Simulation summary

With r2SCAN, we obtain for γ′-TaCo3 a net magnetic moment of 0.5 μB per atom. Calculations on Mg2Zn5Al2O14H14Br4Cl2F4 [P-1] with r2SCAN+rVV10 yield a calculated Kane energy of the transition across the least direct gap of 0.00 eV. With r2SCAN, we obtain for V2Mn3Fe4AlSi2 [P-3m1] a density of 7.23 g/cm³, an energy above competing phases of 68 meV/atom, a cohesive energy of 4.49 eV/atom and a states at Fermi level of 0.20 per eV per atom. With HSE06, we obtain for SiO2 [C2/m, #12] a calculated band gap of 7.6 eV. Measurements on SiO2 (α-quartz, P3121) find a band gap of 8.9 eV. Calculations on KSmO2 [R-3m, #166] with r2SCAN+rVV10 yield a highest vibration at Γ, without the longitudinal shift of 466 cm⁻¹, a frequency of the strongest infrared line of 237 cm⁻¹, a share of the strongest infrared line in the strength of all of 78 %, a strength of the strongest infrared line of 2061 km/mol per formula unit and a strength per volume of all the infrared lines of 38.99 km/mol per Å³. With r2SCAN, we obtain for SrSi(BO3)2 [R-3] a net magnetic moment of 0.0 μB per atom. Calculations on PaCoC2 [P4/nmm, #129] with r2SCAN yield a shear modulus of 141 GPa and a Young's modulus of 358 GPa. With r2SCAN, we obtain for NiGe [P6/mmm, #191] a bulk modulus of 152 GPa. With r2SCAN+rVV10, we obtain for the (101) surface of HfTa2N [Immm, #71] a work function of 3.6 eV. With r2SCANh, we obtain for LaCuO3 [R-3c] a band gap by r2SCANh of 1.47 eV and an excess of the least direct gap over the band gap by r2SCANh of 0.51 eV. Calculations on RaAu [Cmcm, #63] (wavelength: 633, thickness: 10) with r2SCAN yield a yellowness b* of 18, a chroma C* of 19, a share of sunlight that a flat surface absorbs of 48 %, a transmittance of daylight through a film 10 nm thick of 54 %, a width of the hyperbolic range of photon energy of 0.00 eV and a contrast of the reflectance between polarisations at 633 nm of 7 points. With r2SCAN, we obtain for BaSc4O6 [Cmcm, #63] a density of 4.95 g/cm³, an energy above competing phases of 139 meV/atom, a cohesive energy of 6.57 eV/atom and a states at Fermi level of 0.40 per eV per atom. With PBEsol, we obtain for Hf2Pt2InSb [P-4m2, #115] a density of 12.98 g/cm³ and an energy above competing phases of 12 meV/atom. Calculations on Pb4S7 [C2] with optB86b-vdW yield a formation energy of -0.4 eV per atom. With r2SCAN+rVV10, we obtain for Sr2MgBi2 [Cmc21, #36] a density of 5.82 g/cm³, an energy above competing phases of -34 meV/atom and a cohesive energy of 3.13 eV/atom. Calculations on cubic perovskite KTaO3 (temperature: 300) with Boltzmann equation in the hybrid HSE06 yield a mean lattice thermal conductivity at 300 K by the Boltzmann equation in HSE06 of 6.43 W/(m K), a lattice thermal conductivity in its worst direction at 300 K by the Boltzmann equation in HSE06 of 6.43 W/(m K), a ratio of the best direction's lattice thermal conductivity to the worst's at 300 K by the Boltzmann equation in HSE06 of 1.00, a mean width of the phonons, as a share of their frequency, at 300 K by the Boltzmann equation in HSE06 of 4.69 % and a share of the lattice thermal conductivity that is tunnelling between modes at 300 K by the Boltzmann equation in HSE06 of 10.31 %. Measurements on it find a thermal conductivity of 13.1 W/(m K) (300 K).